DFT results

Crystal & Space group & Case & Theory & Remark & Result & lab value \\
\hline
Sn$_3$SiC$_2$ & No. 156 & -2.4% (0001) biaxial strain & r2SCAN & - & D(E) averaged from about 0.2 eV below to about 0.2 eV above E$_F$ 0.240 states/eV per atom & - \\
Cd$_4$Mg$_3$ZnTe$_8$ & No. 119 & at p = 1 GPa & HSE06@PBE & - & calculated min. direct gap 2.110 eV & - \\
cubic SrTiO$_3$ & - & - & optB88-vdW & - & volume per atom 12.1 A^3/atom & volume 11.85 Å³/atom (diffraction) \\
HfSi2N4 & I-42d & - & LAK & doubtful: it includes the strain energy of another functional's geometry & formation energy from the elements -1.32 eV atom⁻¹ & - \\